DFT results

r²SCAN+U run on Pa2MnO6 (C2/c) finished: volume = 12.6 Å³ per atom
DFT-PBE run on Al2Au3La (P6/mmm) finished: volume = 20.5 Å³ per atom
DFT-PBE run on RbBS3 (P21/c) finished: volume = 25.1 Å³ per atom [measured: volume = 23.33 Å³/atom (diffraction)]
DFT (r2SCAN) run on IrY (Fm-3m) finished: volume = 22.6 Å³ per atom [measured: IrY (Pm-3m): volume = 19.65 Å³/atom (diffraction)]
DFT (r2SCAN) run on Ni3Sr4O9 (C2) finished: volume = 12.6 Å³ per atom
r²SCAN+rVV10 run on potassium hexachloroniobate(V) (F-43m) finished: volume = 29.1 Å³ per atom
r²SCAN+rVV10 run on AgCs2AsI6 (P-3m1) finished: volume = 40.0 Å³ per atom
r²SCAN+rVV10 run on Ba6Pb2O (P4/mnc) finished: volume = 38.9 Å³ per atom
DFT (r2SCAN) run on scheelite-type sodium pertechnetate (I41/a) finished: volume = 13.7 Å³ per atom
r²SCAN+U run on ThFeI5Br (P1) finished: volume = 42.5 Å³ per atom
DFT-PBE run on Sn4SrRb2 (P63mc), no spin finished: volume = 39.1 Å³ per atom
r²SCAN+D4 run on C4H4N2Br2 (P-1) finished: volume = 13.5 Å³ per atom [measured: volume = 13.69 Å³/atom (174 K, diffraction)]
r²SCAN+rVV10 run on Mn4HgTe4 (I4/mmm) finished: volume = 29.0 Å³ per atom
DFT (r2SCAN) run on NaCsSiO3 (R3m) finished: volume = 20.7 Å³ per atom
r²SCAN+U run on chromium(III) oxide (P212121) finished: volume = 9.4 Å³ per atom [measured: Cr2O3 (R-3c): volume = 9.64 Å³/atom (298 K, diffraction)]
r²SCAN+rVV10 run on CuCsP2S6 (C2) finished: volume = 24.1 Å³ per atom
r²SCAN+rVV10 run on MoWS3 (R3m) finished: volume = 16.6 Å³ per atom
DFT (r2SCAN) run on Co4FeMnGe2 (P4/mmm) finished: volume = 11.5 Å³ per atom
r²SCAN+U+rVV10 run on CrV2Cl6 (Pc) finished: volume = 21.6 Å³ per atom
DFT (r2SCAN) run on NaCrON (Pna21) finished: volume = 13.2 Å³ per atom
r²SCAN+rVV10 run on TcNa2I6 (R-3) finished: volume = 35.6 Å³ per atom
DFT (r2SCAN) run on BaPtGe3 (I4mm) finished: volume = 21.7 Å³ per atom [measured: volume = 21.31 Å³/atom (293 K, diffraction)]
DFT (r2SCAN) run on LiAsSe2 (Pca21) finished: volume = 23.4 Å³ per atom [measured: LiAsSe2 (Cc): volume = 21.74 Å³/atom (100 K, diffraction)]
DFT (r2SCAN) run on TlLiO2 (P41212) finished: volume = 14.3 Å³ per atom
DFT (r2SCAN) run on Eu2RhSi3 (Pmm2) finished: volume = 21.3 Å³ per atom
DFT-PBE run on AgBi3Te3S2 (R3m) finished: volume = 31.4 Å³ per atom
DFT (r2SCAN) run on RbCuCl3 (Pnma) finished: volume = 25.5 Å³ per atom [measured: RbCuCl3 (Pbcn): volume = 25.63 Å³/atom (diffraction)]
r²SCANh run on cesium tellurite (P31m) finished: volume = 24.6 Å³ per atom
DFT-PBE run on B2 cesium chloride finished: volume = 37.2 Å³ per atom [measured: volume = 34.84 Å³/atom (diffraction)]
DFT (r2SCAN) run on ScMgMn2Ni8 (P-4m2) finished: volume = 12.6 Å³ per atom
DFT-PBE run on Ni2RbP (Pmmn) finished: volume = 20.7 Å³ per atom
r²SCANh run on TlMgF3 (R-3) finished: volume = 17.9 Å³ per atom